compound	symmetry	theory	volume per atom [Å^3/atom]	observed
orthorhombic Nb2O5 (niobium pentoxide)	P2_12_12_1	r²SCAN	14.6	Nb2O5 (C2/c): volume = 11.91 Å³/atom (diffraction)
Ni15SnGe4	P4/mmm	r²SCAN	11.3	-
Na4FeO4	P-1	r²SCAN	13.1	volume = 13.48 Å³/atom (diffraction)
BaCd(CO3)2	R-3	r²SCAN	13.9	-
orthorhombic BaGaBi3	Pmn2_1	r2SCAN+rVV10	33.4	-
tetragonal Ti3Ir4In	P4/mmm	r²SCAN	15.3	-
Ni5Ge2	Cccm	r²SCAN	11.6	-
monoclinic KN2SO2F5	P2_1/m	r2SCAN+rVV10	12.6	-
rhombohedral NaCo(CO3)2	R-3	r2SCAN+U	9.7	-
Na3Al(PO4)2	C2/m	r²SCAN	10.8	-
YSc2Au	Cmcm	r²SCAN	24.7	-
monoclinic Rb3CuPd2F9	C2/m	r²SCAN	15.2	-
hexagonal Rb2LaF6	P-62m	r²SCAN	17.9	-
monoclinic Ca2Ag3RuO6	C2/m	r²SCAN	14.9	-
ScGaAl2S6	C2/c	r²SCAN	20.3	-
Ce2O2(CN2)	P63/mmc	r²SCAN	16.0	-
NdNi2Sn2	I4/mmm	r²SCAN	20.2	volume = 19.69 Å³/atom (diffraction)
orthorhombic Zr6RuCu5	Cmmm	r²SCAN	17.3	-
KY2AgSe4	Cmcm	r2SCAN+rVV10	26.3	-
orthorhombic Mg14FeGa	Amm2	r²SCAN	21.1	-
orthorhombic Zr6Cu5Ga	Immm	r²SCAN	17.6	-
monoclinic Cs2TiTe2S	C2/m	r2SCAN+rVV10	42.3	-
CoIr4	R-3m	r²SCAN	13.7	-
Ca2PdPt3Zn4	P-4m2	r²SCAN	18.4	-